| compound | space group | case | measured | functional | remark | result |
|---|---|---|---|---|---|---|
| TaP (tantalum phosphide) | I4_1md | uniaxial strain ε = -2.4% along [100] | unstrained TaP (I41md): band gap = 0 eV (metallic, no gap) | PBEsol | - | calculated VBM–CBM gap 0.00 eV |
| Ru-Mo-Ni compound Ru2MoNi | P2/m | - | - | PBEsol | - | crystallographic density Dx 11.12 g/cc; average nearest-neighbor distance ⟨dNN⟩ 2.528 Å; unit-cell edge length a 2.613 Å; b-axis lattice constant 4.300 Å; lattice constant c 4.765 Å; β (conventional cell) 95.31 deg |
| diamond-cubic Ge | Fd-3m | - | volume = 22.64 Å³/atom (298 K, diffraction) | PBEsol+D3(BJ) | - | atomic volume 22.2 Å^3/atom |
| RbLaF4 | R-3m | +1.6% biaxial strain in the (0001) plane, other dimensions held | - | LDA | doubtful | electron effective mass 0.53 m0 |
| WNbSSe3 | P3m1 | +3% (0001) biaxial strain, out-of-plane dimension fixed | - | PBE+D3(BJ) | - | average nearest-neighbor distance ⟨dNN⟩ 2.541 Å; minimum first-shell distance around S 2.475 Å; longest S–X distance (X = first-shell neighbor) 2.475 Å |
| ordered NbS1.5Se0.5 | - | two-dimensional structure | - | PBE | - | density of states N(E) averaged over approximately EF ± 0.2 eV 0.844 states/eV per atom |
| CuZnO2 | P-4m2 | - | - | HSE06 | - | highest spin magnetic moment among all atomic sites 0.639 μ_B |
| Co3Ni2Si10 (cobalt nickel silicide) | C2/m | (001) in-plane biaxial strain of -4.5% | - | PET-OMat-S (machine-learned potential) | - | energy relative to the unstrained structure 40.30 meV per atom; average in-plane stress (σxx + σyy)/2 (tensile > 0) -11.96 GPa |